With r2SCAN+U, we obtain for CrCu₃F₁₂ (R3̄) a largest atomic moment of 2.10 μB and a magnetisation of 0.00 T. With DFT (r2SCAN), we obtain for BaMnO₂ (Ima2) a largest atomic moment of 3.77 μB, a magnetisation of 0.00 T and a lead of parallel spins over the best other order of -131 meV per magnetic atom. Measurements on CaCoO6Si2 (C2/c) find an ordered moment of 3.3 μB (for Co, neutron powder diffraction). Calculations on CaCoO₆Si₂ pyroxene with r2SCAN+rVV10 yield a largest atomic moment of 2.58 μB, a magnetisation of 0.00 T and a lead of parallel spins over the best other order of -3 meV per magnetic atom. Calculations on F₁₂Fe₃Li₂Ni (Cmm2) with r2SCAN+U (remark: the magnetic order is undecided) yield a largest atomic moment of 4.09 μB, a magnetisation of 0.00 T and a lead of parallel spins over the best other order of -35 meV per magnetic atom. With DFT (r2SCAN), we obtain for CoN₂NiSr₂ (P4₂/mnm) a largest atomic moment of 1.23 μB, a magnetisation of 0.11 T, a size of the spin polarisation at Fermi level of 84 % and a lead of parallel spins over the best other order of 22.8 meV per magnetic atom. Calculations on CuFeSe₂ (P4̄2m) with DFT (r2SCAN) yield a largest atomic moment of 3.38 μB, a magnetisation of 0.00 T and a lead of parallel spins over the best other order of -418 meV per magnetic atom. Calculations on B₂FeO₆Y (R3̄) with DFT (PBE) yield a largest atomic moment of 3.86 μB, a magnetisation of 0.00 T and a lead of parallel spins over the best other order of -22 meV per magnetic atom. With DFT (PBE), we obtain for MnCo4Ga3 (Im-3m) a largest atomic moment of 2.92 μB, a magnetisation of 0.54 T, a size of the spin polarisation at Fermi level of 29 % and a lead of parallel spins over the best other order of 66 meV per magnetic atom. Calculations on O₄RuV (I4₁md) with r2SCAN+U yield a largest atomic moment of 0.97 μB, a magnetisation of 0.20 T, a size of the spin polarisation at Fermi level of 46 % and a lead of parallel spins over the best other order of -44 meV per magnetic atom. With r2SCAN+U, we obtain for Fe₄H₃O₈ (P1) a largest atomic moment of 3.94 μB, a magnetisation of 0.00 T and a lead of parallel spins over the best other order of -105 meV per magnetic atom. With DFT (r2SCAN), we obtain for BaGd₂O₅Pd (P4/mbm) a largest atomic moment of 6.84 μB, a magnetisation of 0.00 T and a lead of parallel spins over the best other order of -3 meV per magnetic atom. With DFT (PBE), we obtain for Al₂CeO₆Sm (Pmc2₁) (remark: 4f moments left out) a largest atomic moment of 0.93 μB, a magnetisation of 0.11 T and a lead of parallel spins over the best other order of 0.0 meV per magnetic atom. With DFT (PBE), we obtain for ClHNiO (R3m) a largest atomic moment of 1.50 μB, a magnetisation of 0.00 T and a lead of parallel spins over the best other order of -9 meV per magnetic atom. With DFT (r2SCAN), we obtain for AlMn₈Nb₃ (P3m1) a largest atomic moment of 2.81 μB, a magnetisation of 0.00 T and a size of the spin polarisation at Fermi level of 0.0 %. Measurements on CrLiMo2O8 (P-1) find an ordered moment of 2.3 μB (for Cr, low-temperature neutron diffraction). Calculations on CrLiMo₂O₈ (P2) with r2SCAN+U yield a largest atomic moment of 2.34 μB, a magnetisation of 0.00 T and a lead of parallel spins over the best other order of -4 meV per magnetic atom. Calculations on orthorhombic Mo₄O₁₁ (Pnma) with r2SCAN+U yield a largest atomic moment of 0.54 μB and a size of the spin polarisation at Fermi level of 0.0 %. With DFT (r2SCAN), we obtain for Au₄GdMg₂Y (P4/mmm) a largest atomic moment of 7.10 μB, a magnetisation of 0.52 T, a size of the spin polarisation at Fermi level of 0.0 % and a lead of parallel spins over the best other order of 8 meV per magnetic atom. With DFT (r2SCAN), we obtain for F₆K₃Mo (Fm3̄m) (remark: the magnetic order is undecided) a largest atomic moment of 1.69 μB, a magnetisation of 0.00 T and a lead of parallel spins over the best other order of 0.0 meV per magnetic atom. Experiment gives CaMnO3 (perovskite, Pnma) an ordered moment of 2.7 μB (for Mn, 97% of Mn as Mn4+). Calculations on CaMnO3 (Fddd) with r2SCAN+U yield a largest atomic moment of 2.65 μB, a magnetisation of 0.00 T and a lead of parallel spins over the best other order of -15 meV per magnetic atom. Calculations on MnAuF5 (Cm) with r2SCAN+U yield a largest atomic moment of 3.85 μB, a magnetisation of 0.00 T and a lead of parallel spins over the best other order of -20 meV per magnetic atom. With r2SCAN+rVV10, we obtain for Heusler GeMnNi₂ a largest atomic moment of 3.65 μB, a magnetisation of 1.06 T, a size of the spin polarisation at Fermi level of 21 % and a lead of parallel spins over the best other order of 83 meV per magnetic atom. Calculations on CaCo2Ni3 (P6/mmm) with DFT (r2SCAN) yield a largest atomic moment of 1.98 μB, a magnetisation of 0.78 T, a size of the spin polarisation at Fermi level of 84 % and a lead of parallel spins over the best other order of 10 meV per magnetic atom. With DFT (r2SCAN), we obtain for H₂O₂V (P3̄m1) a largest atomic moment of 2.23 μB, a magnetisation of 0.00 T and a lead of parallel spins over the best other order of -69 meV per magnetic atom. Calculations on Au₂Eu (Imma) with DFT (PBE) yield a largest atomic moment of 6.77 μB, a magnetisation of 1.13 T, a size of the spin polarisation at Fermi level of 45 % and a lead of parallel spins over the best other order of 3 meV per magnetic atom. In the lab, Cr2O6Re (P42/mnm) shows an ordered moment of 1.63 μB (for Cr, 2 K, neutron powder diffraction). With DFT (PBE), we obtain for Cr₂O₆Re (P4₂/mnm) a largest atomic moment of 2.21 μB, a magnetisation of 0.13 T and a lead of parallel spins over the best other order of -42 meV per magnetic atom. With r2SCAN+U, we obtain for CoVO4 (I-4) a largest atomic moment of 2.85 μB, a magnetisation of 0.00 T and a lead of parallel spins over the best other order of -14 meV per magnetic atom. Calculations on Ca₄Mn₃O₇ (R3) with r2SCAN+U yield a largest atomic moment of 4.28 μB, a magnetisation of 0.00 T and a lead of parallel spins over the best other order of -13 meV per magnetic atom. With DFT (r2SCAN), we obtain for Zn2AlCr3Te8 (R-3m) a largest atomic moment of 3.15 μB, a magnetisation of 0.00 T and a lead of parallel spins over the best other order of -12 meV per magnetic atom. With DFT (r2SCAN), we obtain for Mn3In2TeO12 (C2) a largest atomic moment of 2.45 μB, a magnetisation of 0.18 T and a lead of parallel spins over the best other order of -4 meV per magnetic atom. Calculations on CsHMnO (Ima2) with DFT (r2SCAN) yield a largest atomic moment of 3.53 μB, a magnetisation of 0.00 T and a lead of parallel spins over the best other order of -151 meV per magnetic atom. With DFT (r2SCAN), we obtain for Li2Gd2GaGe (P-6m2) a largest atomic moment of 7.22 μB, a magnetisation of 1.39 T, a size of the spin polarisation at Fermi level of 42 % and a lead of parallel spins over the best other order of 23 meV per magnetic atom. With r2SCAN+U, we obtain for rutile MoO₂ (P4₂/mnm) a largest atomic moment of 1.24 μB, a magnetisation of 0.67 T, a size of the spin polarisation at Fermi level of 100 % and a lead of parallel spins over the best other order of 57.9 meV per magnetic atom.